Calculated properties

TlPbPS4 in P21/m, no. 11; r2SCAN+rVV10; volume 24.9 Å^3/atom; vs measured: TlPbPS4 (Pnma): volume 25.05 Å³/atom (293 K, diffraction)
In3SnSe6 in P21/m; r2SCAN+rVV10 (remark: elastically unstable); theoretical density 6.09 g/cm³
K2Ag2SnSe4 in P2/c, no. 13; r2SCAN+rVV10 shifted to the HSE06 gap; RI (long-wavelength limit) 2.44; electronic dielectric constant 5.94; n(589 nm) 2.76; birefringence in the long-wavelength limit 0.207; birefringence (λ = 589 nm) 0.332; photon energy at which the direct absorption coefficient reaches 1 μm⁻¹ 1.84 eV
SmOsSi3 in I4mm; r²SCAN; reflectivity at 450 nm 55 %; reflectivity at 550 nm 53 %; reflectivity at 633 nm 54 %; reflectivity at 650 nm 55 %
LaSc2Au4Al in R-3m, no. 166; r²SCAN; formation energy -0.78 eV/atom
IrPS in P21/c, no. 14; r2SCAN shifted to the HSE06 gap; index of refraction along b at a wavelength of 589 nm 3.78; principal refractive index at 589 nm (axis inclined 44° to c) 3.78; refractive index at 589 nm in a direction 32° from the a axis 3.92
AgBiO2 in P21/m, no. 11; r2SCAN+rVV10; ⟨V_Bader⟩(Ag) 22.9 Å³; ⟨V_Bader⟩(Bi) 20.6 Å³; ⟨V_Bader⟩(O) 13.0 Å³
La5Al2Sn2 in Cmce, no. 64; r²SCAN; smallest aluminum–aluminum separation d_min 2.66 Å; minimum La–Sn interatomic distance 3.28 Å
La6As3P2O in C2/m; r2SCAN+rVV10; lanthanum 5d density of states at the Fermi energy per eV per lanthanum atom 0.30; lanthanum 4f density of states at the Fermi energy per eV per lanthanum atom 0.038; arsenic 4s density of states at the Fermi energy per eV per arsenic atom 0.001; arsenic 4p density of states at the Fermi energy per eV per arsenic atom 0.063; phosphorus 3p density of states at the Fermi energy per eV per phosphorus atom 0.061; oxygen 2p density of states at the Fermi energy per eV per oxygen atom 0.026
Sr3Al8 in Immm; r²SCAN; Drude plasma energy ħΩ_p 3.57 eV; root mean square (RMS) electron velocity on the Fermi surface 5.41 ×10⁵ m/s; λ × ρ0 22.0 ×10⁻¹⁶ Ω m²; minimum plasma energy ħω_p 1.66 eV; max. plasma freq. 4.73 eV; product of bulk resistivity and mean free path (ρ0λ) along the optimal axis 12.3 ×10⁻¹⁶ Ω m²
Hf5TaCo6 in Immm, no. 71; r²SCAN; (ρλ)_max (worst transport axis) 18.4 ×10⁻¹⁶ Ω m²; transport spin polarisation 31 %
BaSn2Sb2 in R-3m, no. 166, tin-119 Mössbauer spectra; r2SCAN+rVV10; Sn isomer shift δ (vs. CaSnO3 or SnO2) 2.82 mm/s; Sn quadrupole splitting 0.31 mm/s; EFG tensor eigenvalue Vzz for Sn -3.74 ×10²¹ V/m²; tin electric field gradient (EFG) asymmetry parameter 0.00
TiTaO4 in Pc; r2SCAN+U; distance to the convex hull 0.0 meV per atom; theoretical density 7.18 g/cm³; E_form (SOC) -3.233 eV/atom
CaRh2Zn9 in I41/amd; r²SCAN; spectral extent of optical hyperbolicity 0.00 eV; avg. Im ε_inter for λ from 800 to 2500 nm 56
Zr6TiBi2 in P-62m, no. 189; r²SCAN; formation energy -0.29 eV/atom
Ag3ZnIn in P-1; r²SCAN; density of states at the Fermi level 0.23 per eV per atom